DFT results

LDA predicts that ZrSnS$_3$Se [Imm2] has a calculated HOMO-LUMO energy gap ΔE$_{HL}$ of 0.000 eV.
r²SCAN predicts that a Na substitutional on Sn (Na$_\text{Sn}$) in tetragonal rutile stannic oxide (dopant: Na, 12.5%) has an a-axis length of 4.795 Å and an average distance from the dopant site to its 6 nearest neighbors of 2.238 Å.
r²SCAN+D3(BJ) gives substitutional Sb on the Se site in Ta3ReS6Se2 [Cm] (1 in 4) an a-axis length of 6.555 Å, a unit-cell parameter b of 25.90 Å, a unit-cell edge length c of 3.246 Å, an average distance from the dopant site to its 3 nearest neighbors of 2.888 Å and a lattice volume change on a per-atom basis of 1.968 %.
r²SCAN gives neutral Mo on the Ta site (Mo$_\text{Ta}$) (site 2 of 3) in Hf$_2$Ta$_3$Mo$_3$C$_8$ [P1] (calculated in a cell of 32 atoms) (remark: doubtful: the cells may differ in a second way, such as a distortion that only some of them made, so their differences needn't come from the stated change) an average DOS within approximately ±0.4 eV of the Fermi level of 0.284 states/eV per atom.
HSE06 predicts that an Al substitutional on Zn (Al$_\text{Zn}$) in SrMgZn [P$\bar{6}$m2] (1/12 substitution) has an average DOS within approximately ±0.4 eV of the Fermi level of 0.635 states/eV per atom.
HSE06 gives a neutral Ti vacancy defect (Vac$_\text{Ti}$) in TiWRu$_3$Co$_3$ [P4mm] (calculated in a cell of 32 atoms) an average DOS within approximately ±0.4 eV of the Fermi level of 0.669 states/eV per atom.
HSE06 gives a Bi substitutional on Ge (Bi$_\text{Ge}$) in Nb$_2$Mn$_3$Ge [P6$_3$/mmc] (dopant: Bi, 25%) a highest spin moment of any atom of 3.989 Bohr magnetons.
PBEsol gives a (010)-oriented surface of Cd$_3$ZnS$_3$Se [Cm] (4.1 Å slab) an E$_{vac}$ − E$_{CBM}$ of 3.68 eV.
PBEsol gives the (11-20) surface of Sc4InAl [P-6m2] (4.9 Å film) an E$_{surf}$ of 1.27 J/m².
PBEsol predicts that AZTS (Ag$_2$ZnSnS$_4$) [I$\bar{4}$2m] has a compression modulus of 66 GPa.
r²SCAN gives an As substitutional on N (As$_\text{N}$) in Hf$_2$InN [R$\bar{3}$m] (1/7 substitution) an average DOS within approximately ±0.4 eV of the Fermi level of 0.375 states/eV per atom.
HSE06 gives Ge substituting for Sn in LaIr2SnSb [Cmme] (1 in 6) a ΔE$_{sub}$ of -0.20 eV.
mBEEF predicts that ZrTiSn$_2$S$_8$ [P2/m] (remark: doubtful: the average over energy may be far from the value at the Fermi level itself, and can even change the other way) has an average DOS within approximately ±0.4 eV of the Fermi level of 0.089 states/eV per atom.
mBEEF predicts that the (110) surface of MgYAuCu [F-43m] (9.5 Å film) has a WF of 3.35 eV.
r²SCAN predicts that As substituting for O (4-fold site) in fergusonite LuNbO4 [C2/c] (1 in 16) has a net spin magnetization integrated over the cell of 1 Bohr magnetons and a highest spin moment of any atom of 0.402 Bohr magnetons.
optB88-vdW predicts that a (11$\bar{2}$0)-oriented surface of Ni$_2$CuAl$_4$ [R$\bar{3}$m] (10.1 Å slab) (remark: doubtful: it includes the strain energy of another functional's geometry) has an E$_{surf}$ of 1.57 J/m².
r²SCAN predicts that a (100)-oriented surface of dinickel silicide (Ni$_2$Si) [P4/nmm] (8.5 Å slab) has a WF of 4.82 eV. Experimentally, Ni2Si (Pnma) has a work function of 4.79 eV (polycrystal).
r²SCAN gives Cu substituting for Pd in CaMg8Pd4 [C2/m] (1 in 8) a ΔE$_{sub}$ of 1.34 eV.
AM05 predicts that N substituting for O (next to 1 Mn and 2 Ti) in TiMnO4 [P21/c] (1 in 24) has a calculated widest DOS gap near the Fermi level E$_F$ of 0.265 eV and a calculated HOMO-LUMO energy gap ΔE$_{HL}$ of 0.265 eV.
r²SCAN predicts that a Li substitutional on Cu (Li$_\text{Cu}$) in Zr$_4$CuAs [P4/mcc] (1/4 substitution) has an a-axis length of 6.562 Å, a unit-cell edge length c of 5.478 Å, an average distance from the dopant site to its 10 nearest neighbors of 2.844 Å and a lattice volume change on a per-atom basis of 0.662 %.
PBEsol predicts that a neutral O vacancy defect (Vac$_\text{O}$) (site 6 of 8) in Na$_2$Te$_3$Mo$_3$O$_{16}$ [C2] (calculated in a cell of 24 atoms) (remark: doubtful: the result may have an error that comes from the set-up or the analysis) has a highest spin moment of any atom of 0.453 Bohr magnetons.
HSE06 gives a neutral Pd vacancy defect (Vac$_\text{Pd}$) (site 2 of 2) in Mg$_4$Pd$_3$Au [R$\bar{3}$m] (calculated in a cell of 32 atoms) an average DOS within approximately ±0.4 eV of the Fermi level of 0.303 states/eV per atom.
r²SCAN+SOC gives a (010)-oriented surface of Ag$_2$HgSiSe$_3$Te [Cm] (4.2 Å slab) an E$_{vac}$ − E$_{CBM}$ of 3.68 eV.
r²SCAN gives InAuAs$_2$ [P$\bar{1}$] a volume per atom of 22.4 A^3/atom.
HSE06 gives a (111)-oriented surface of Ca$_6$Mg$_2$O [Fm$\bar{3}$m] (11.7 Å slab) (remark: doubtful: it includes the strain energy of another functional's geometry) an E$_{surf}$ of 0.61 J/m².
r²SCAN predicts that Hf$_4$ON$_4$ [I4/m] has a density ρ of 11.85 g/cm³, an average distance from each atom to its closest neighbor of 2.187 Å, an a-axis length of 7.053 Å, a unit-cell edge length c of 4.430 Å, a mean interatomic distance between oxygen and its 4 nearest neighbouring atoms of 2.252 Å and a mean interatomic distance between nitrogen and its 4 nearest neighbouring atoms of 2.202 Å.
HSE06 gives a neutral C vacancy defect (Vac$_\text{C}$) in Y$_2$CN$_2$O$_2$ [P6$_3$/mmc] (calculated in a cell of 42 atoms) a mean outward relaxation of the nearest neighbours around the defect of -0.586 Å and a largest host-atom relaxation distance of 0.586 Å.
HSEsol gives As substituting for Se in a sheet of Ga4TeSeS2 (1 in 4) (remark: doubtful) an ionization energy of 5.90 eV.
RS-DDH predicts that neutral Co on the Ge site (Co$_\text{Ge}$) in melilite-type Ba$_2$CoGe$_2$O$_7$ (calculated in a cell of 24 atoms) (remark: doubtful) has a calculated widest DOS gap near the Fermi level E$_F$ of 1.668 eV.
LDA gives cubic gallium(III) nitride a volume per atom of 11.1 A^3/atom. When GaN (P63mc) is measured, the volume is 11.52 Å³/atom (diffraction).
SOGGA gives a (110)-oriented surface of Au$_3$Ag$_2$In$_2$ [C2/m] (7.6 Å slab) (remark: doubtful: it includes the strain energy of another functional's geometry) an E$_{surf}$ of 1.10 J/m².
TM predicts that IrGaO4 [I41md] (remark: doubtful: it includes the strain energy of another functional's geometry) has a ΔE$_f$ of -1.24 eV/atom.